Simulation summary

When orthorhombic Mo1 Re1 S2 Te2 (1 1 0) (space group Imm2) (15.0 Å film) is calculated with PBEsol, the average nearest-neighbor distance is 2.460 Å, the slab thickness d between the centres of the outermost atoms is 14.26 Å and the shortest interatomic contact is 2.275 Å.
We ran PBEsol on orthorhombic As1 Au1 Cl1 Li1 (0 1 0) (space group Pmmn) (9.5 Å film) and found that its average nearest-neighbor distance is 2.451 Å, its slab thickness d between the centres of the outermost atoms is 7.676 Å and its shortest interatomic contact is 2.404 Å.
When W (space group Im-3m) is calculated with LDA, the electronic density of states near the Fermi level (within about 0.4 eV) is 0.482 states/eV per atom, the direction-averaged Drude plasma frequency is 8.148 eV and the orientationally averaged ρλ figure of merit is 7.479 10⁻¹⁶ Ω m². When W (Im-3m) is measured, the plasma energy is 6.4 eV. When W (Im-3m) is measured, the product of resistivity and mean free path is 10.1 10⁻¹⁶ Ω m² (film, by Fuchs' model, Fuchs-Sondheimer fit of resistivity against thickness).
We ran LDA on a neutral scandium vacancy defect in trigonal Ge2 Sb1 Sc1 Te5 (space group P3m1) (36-atom cell, from the pure elements) (remark: doubtful: it includes the strain energy of another functional's geometry) and found that its defect formation energy is 4.62 eV.
We ran LDA on a neutral native nitrogen interstitial in rhombohedral zinc germanium nitride (ZnGeN₂) (space group R3m) (28-atom cell, from the pure elements) (remark: doubtful: it includes the strain energy of another functional's geometry) and found that its defect formation energy is 2.50 eV.
When a neutral oxygen vacancy defect (site 2 of 3) in triclinic silica (SiO₂) (space group P1̄) (36-atom cell, O-rich) is calculated with PBEsol (remark: doubtful), the defect formation energy is 5.34 eV.
We ran WC on Y2Re4SiGeC2 (space group Amm2) and found that its electronic density of states near the Fermi level (within about 0.4 eV) is 0.511 states/eV per atom.
When hexagonal Cl1 H2 Sc1 (112̄0) (space group P6/mmm) (7.1 Å film) is calculated with PBE, the CBM depth below vacuum is 4.26 eV.